r²SCAN predicts that Bi2O2S in Pnnm, orthorhombic (at 12 GPa) has a calculated VBM–CBM gap of 1.16 eV.

HSE gives δ-AuSn in P63/mmc a volume per atom of 23.0 Å³ per atom. In experiments on it, the volume is 22.35 Å³/atom (diffraction).

r²SCAN predicts that Ge5Si3 in R3m, rhombohedral (ε_[11-20] = +2.4%, uniaxial) has a softest optical mode frequency at q = 0 (negative if unstable) of 61.80 cm⁻¹.

TASK gives PbCa2Br6 in C2/m, monoclinic (remark: doubtful) a directional harmonic mean hole mass ⟨1/mh*⟩⁻¹ of 1.692 m0.

LDA (VWN) gives Ca4N2HI in R-3m, rhombohedral an effective mass of electrons of 0.74 m0.

PBEsol+U predicts that ZnLiPO4 in I-4, tetragonal (remark: without LO-TO splitting) has a highest Γ-point phonon frequency of 1000 cm⁻¹.

r²SCAN gives AlGa2MgSr in I-4m2, tetragonal an out-of-plane (c-axis) ρλ product of 37.79 10⁻¹⁶ Ω m².

BEEF-vdW gives CuPt-type GaInP2 (+3% (10-10) biaxial strain, out-of-plane dimension fixed) (remark: doubtful: the gap is so narrow that the bands may be crossed or inverted) a calculated minimum vertical band gap of 0.142 eV. Experimentally, unstrained GaInP2 (CuPt-ordered, R3m) has a band gap of 1.8 eV (298 K, approximate, spontaneously ordered sample).